Calculated properties

[PW91] ordered Sn0.25Ge0.625Si0.125 (R3m, rhombohedral): energy of formation = 0.07 eV per atom
[PW91] Ge2 Ta1 Zr1 (Immm, orthorhombic) (remark: doubtful: it includes the strain energy of another functional's geometry): energy of formation = -0.32 eV per atom
[PBEsol] ZrN (zirconium mononitride) (P-6m2, hexagonal): energy of formation = -1.56 eV per atom [measured: ZrN (B1, Fm-3m): formation enthalpy -365.5 kJ/mol]
[WC] Bi1 O6 Sr2 Ta1 (Amm2, orthorhombic): energy of formation = -2.53 eV per atom
[PBE] B2 Ir5 Ni1 Sc2 (P4/mbm, tetragonal): energy of formation = -0.67 eV per atom
[r2SCAN] Co3 W1 (Pmmm, orthorhombic), spins ferromagnetic (remark: doubtful: it includes the strain energy of another functional's geometry): energy of formation = 0.19 eV per atom
[optB88-vdW] WPI (P-6m2): energy of formation = 0.20 eV per atom
[r2SCAN] PbGe2SiO8 (Cmm2) (remark: doubtful: it includes the strain energy of another functional's geometry): energy of formation = -1.74 eV per atom
[LDA] ZrTiSe4 (P-4m2): energy of formation = -0.95 eV per atom
[PBE] In5PAs4 (I-4) (remark: doubtful: it includes the strain energy of another functional's geometry): energy of formation = -0.22 eV per atom
[PBE] Al1 As3 Sb2 (P3m1, trigonal): energy of formation = -0.02 eV per atom
[PBEsol] Ga2NP (Pmn21): energy of formation = -0.30 eV per atom
[PBE] Hf5 N6 Zr1 (P-6m2, hexagonal): energy of formation = -1.73 eV per atom
[AM05] Li1 Se1 Te1 Y1 (P3m1, trigonal) (remark: doubtful: it includes the strain energy of another functional's geometry): energy of formation = -1.46 eV per atom
[SCAN] tetragonal lead titanium oxide (P4mm, tetragonal) (remark: doubtful: it relaxed to a cell whose proportions differ from the given one's by over 8%): energy of formation = -2.61 eV per atom [measured: formation enthalpy -1191 kJ/mol (single crystal, 298 K, Knudsen effusion mass spectrometry with DSC heat capacities)]
[PBE] Si2 Ta1 Ti1 (R-3m, rhombohedral): energy of formation = -0.29 eV per atom
[PBE] Al2 As1 In1 P2 (Imm2, orthorhombic) (remark: doubtful: it includes the strain energy of another functional's geometry): energy of formation = -0.46 eV per atom
[SevenNet-l3i5 (machine-learned potential)] ordered Au3Ga0.5Al0.5H6 (R-3m, rhombohedral): energy of formation = 0.37 eV per atom
[PBEsol] ordered AlP0.5As0.5 (Pmn2_1, orthorhombic): energy of formation = -0.50 eV per atom
[LDA] CuGaO2 (copper(I) gallium oxide) (R3m, rhombohedral) (remark: doubtful: it includes the strain energy of another functional's geometry): energy of formation = -1.25 eV per atom
[PBEsol] NaCl-type lutetium monoselenide: energy of formation = -1.62 eV per atom
[SevenNet-l3i5 (machine-learned potential)] ordered CaZr0.5Ti0.5O3 (Fm-3m, cubic): energy of formation = -3.07 eV per atom
[PBEsol+D3(BJ)] Ba1 Bi1 Cl8 La1 (C2, monoclinic) (remark: doubtful: it includes the strain energy of another functional's geometry): energy of formation = -2.24 eV per atom
[PBEsol] ordered Sn0.25Ge0.75Se0.75Te0.25 (Pm, monoclinic) (remark: doubtful: it includes the strain energy of another functional's geometry): energy of formation = -0.20 eV per atom
[PET-OMAD-S (machine-learned potential)] Cs2SeBr6 (Fm-3m): energy of formation = -1.12 eV per atom
[SevenNet-l3i5 (machine-learned potential)] LiInTe2 (R-3m): energy of formation = -0.53 eV per atom
[PBEsol] WN (tungsten mononitride) (P6_3mc, hexagonal): energy of formation = -0.40 eV per atom [measured: WN (phase not stated): formation enthalpy -24 kJ/mol]
[MACE-MPA-0 (machine-learned potential)] Co1 K1 Se2 (C2/c, monoclinic) (remark: not the ground state): energy of formation = -0.59 eV per atom
[PBEsol] Ir1 Ni1 Si4 (R-3m, rhombohedral): energy of formation = -0.51 eV per atom
[MACE-MPA-0 (machine-learned potential)] Br1 In1 P1 Sc1 (P4mm, tetragonal) (remark: doubtful: it includes the strain energy of another functional's geometry): energy of formation = -0.73 eV per atom
[MACE-MPA-0 (machine-learned potential)] Ag1 As1 Cl1 Ga1 (I2_12_12_1, orthorhombic): energy of formation = -0.33 eV per atom
[PBE] Mg4SnSiO8 (P2/m): energy of formation = -2.39 eV per atom